{"compound": "hcp Cd", "space_group": "No. 194", "method": "PBEsol", "remark": "without LO-TO splitting", "maximum zone-center phonon frequency (no LO-TO splitting) [1/cm]": 118}
{"compound": "tetragonal Pb2ZrTiO6", "space_group": "No. 123", "method": "PBEsol", "mass density [g/cm³]": 8.219, "average nearest-neighbor distance [Å]": 2.149, "a [Å]": 5.684, "lattice constant c [Å]": 4.061, "mean bond length between the Zr site and its 6 nearest neighbours [Å]": 2.061}
{"compound": "monoclinic La2ScTiO6", "space_group": "No. 6", "method": "WC", "net spin moment [Bohr magnetons per atom]": 0.10}
{"compound": "rhombohedral Li2TaNbO6", "space_group": "No. 146", "system": "-1.6% equibiaxial strain in (0001)", "method": "PBEsol0", "calculated energy band gap [eV]": 5.77}
{"compound": "magnetite (Fe3O4)", "space_group": "No. 227", "method": "PBEsol", "a [Å]": 8.266, "mass density [g/cm³]": 5.445, "average nearest-neighbor distance [Å]": 1.905, "shortest bond length from O to its first coordination sphere [Å]": 1.855, "distance from O to its farthest first-shell neighbor [Å]": 2.030, "measured": "a = 8.394 Å (magnetite, natural mineral from schist), density = 5.2 g/cm³ (magnetite, synthetic)"}
{"compound": "WSiC2", "space_group": "Cm", "method": "SCAN", "calculated energy band gap [eV]": 0.00}
{"compound": "Si2GeO6", "space_group": "C2", "system": "-0.8% biaxial strain in the (010) plane", "method": "MACE-MPA-0 (machine-learned potential)", "remark": "without LO-TO splitting", "maximum zone-center phonon frequency (no LO-TO splitting) [1/cm]": 1082}
{"compound": "rocksalt BaO", "system": "pressure: 2 GPa", "method": "revTPSS", "remark": "without LO-TO splitting", "maximum zone-center phonon frequency (no LO-TO splitting) [1/cm]": 122, "measured": "BaO (Fm-3m) at ambient pressure: highest zone-centre phonon = 146 cm⁻¹ (infrared TO mode)"}
{"compound": "trigonal NiPd", "space_group": "No. 164", "system": "-1% uniaxial deformation along [11-20]", "method": "CHGNet 0.3.0 (machine-learned potential)", "strain energy [meV/atom]": 0.538, "uniaxial stress σ (positive in tension) [GPa]": -1.319}
{"compound": "baddeleyite-type TiO2", "space_group": "P21/c", "method": "r2SCAN", "calculated energy band gap [eV]": 2.74, "measured": "TiO2 (phase not stated): band gap = 3.0 eV (bulk)"}
{"compound": "cubic Lu3ScS4", "space_group": "No. 221", "method": "LDA", "calculated energy band gap [eV]": 0.00}
{"compound": "cubic Cd2Ta2O7", "space_group": "No. 227", "system": "+3% equibiaxial strain in (001)", "method": "CHGNet 0.3.0 (machine-learned potential)", "strain energy [meV/atom]": 18.38, "average in-plane normal stress (+ tensile, − compressive) [GPa]": 7.206}
{"compound": "rhombohedral NaLiNb2O6", "space_group": "No. 146", "system": "-2.4% equibiaxial strain in (0001)", "method": "PBEsol", "calculated energy band gap [eV]": 3.20}
{"compound": "trigonal AuSbPF", "space_group": "No. 156", "method": "optB88-vdW", "calculated energy band gap [eV]": 0.00}
{"compound": "rhombohedral BiRu2AsO6", "space_group": "No. 146", "method": "MACE-MPA-0 (machine-learned potential)", "remark": "doubtful: it relaxed to a cell whose proportions differ from the given one's by over 8%", "incompressibility [GPa]": 90}
{"compound": "rhombohedral Zn2SnSiO6", "space_group": "No. 146", "method": "MACE-MPA-0 (machine-learned potential)", "frequency of the lowest Γ-point optical mode (negative values denote imaginary frequencies) [1/cm]": 95.05}